Compound & Symmetry & Case & Method & Remark & Result & experiment \\
\hline
zinc metasilicate & Pnma & - & TASK & - & direction-averaged hole mass m$_{h}$ (harmonic mean) 1.930 m₀; median ħω of optical transitions 14.57 eV & - \\
Ta$_{4}$Pd$_{3}$Pt & Fmm2 & - & SOGGA & - & formation enthalpy -0.38 eV per atom & - \\
Y$_{3}$Ag$_{4}$Al$_{2}$ & C2/m & - & DFT (LDA) & - & density of states within about 0.2 eV of the Fermi energy 0.646 states/eV per atom & - \\
L12 Fe$_{3}$Pt & Pm-3m & - & EAM (force field) & - & cell volume per atom 11.9 A^3/atom & volume 14.49 Å³/atom (diffraction) \\
cubic perovskite BaNbO$_{3}$ & - & at a pressure of 12 GPa & DFT-PBEsol & - & cell volume per atom 12.8 A^3/atom & BaNbO3 (Pm-3m) at ambient pressure: volume 13.18 Å³/atom (diffraction) \\
ZnGa3 & P4/mmm & +0.5% uniaxial strain along [110] & rMGGAC & doubtful: the run may have ended in a false, metastable or unconverged electronic or spin state & density of states within about 0.2 eV of the Fermi energy 0.355 states/eV per atom; mean magnitude of the group velocity on the Fermi surface 13.27 10⁵ m/s & - \\
Ni$_{2}$InCuSn$_{4}$ & P-3m1 & in the unit cell of Ni$_{2}$PdCuSn$_{4}$ & SevenNet-l3i5 (machine-learned potential) & - & C$_{44}$ 37.60 GPa; ν$_{VRH}$ 0.412; longitudinal sound speed in the polycrystalline material 4.146 km/s; v$_{t}$ (polycrystal) 1.602 km/s; Debye temperature (elastic) 204.0 K & - \\
CaCrO$_{2}$ & P4/mmm & - & DFT (r2SCAN) & not the ground state & crystallographic density D$_{x}$ 4.255 g cm⁻³; average nearest-neighbour interatomic distance 2.097 Å; cell parameter a 3.916 Å; unit-cell edge length c 3.158 Å; average nearest-neighbor distance at the 4-coordinate Cr site 1.958 Å & - \\
Sr$_{4}$MgZn$_{3}$Ge$_{4}$ & Pmm2 & - & DFT (r2SCAN) & - & density of states within about 0.4 eV of the Fermi energy 0.203 states/eV per atom; relative energy vs. Imm2 ordering 0.788 meV/atom & - \\
SrPd$_{5}$ & F-43m & - & DFT (r2SCAN) & - & formation enthalpy -0.29 eV per atom & - \\
Co$_{4}$CuSe$_{8}$ & F-43m & +2.4% strain along [001], no Poisson relaxation & vdW-DF3-opt1 & - & density of states within about 0.4 eV of the Fermi energy 0.564 states/eV per atom; strain-induced change in total energy 2.560 meV/atom; axial stress under uniaxial loading (tensile positive) 2.303 GPa & - \\
C$_{20}$H$_{12}$N$_{4}$NiS$_{8}$ & P-1 & at a pressure of 1 GPa & r2SCAN+D3(BJ) & - & density of states within about 0.4 eV of the Fermi energy 0.091 states/eV per atom; spin polarization around the Fermi energy -16.61 %; highest spin magnetic moment among all atomic sites 0.273 μB & - \\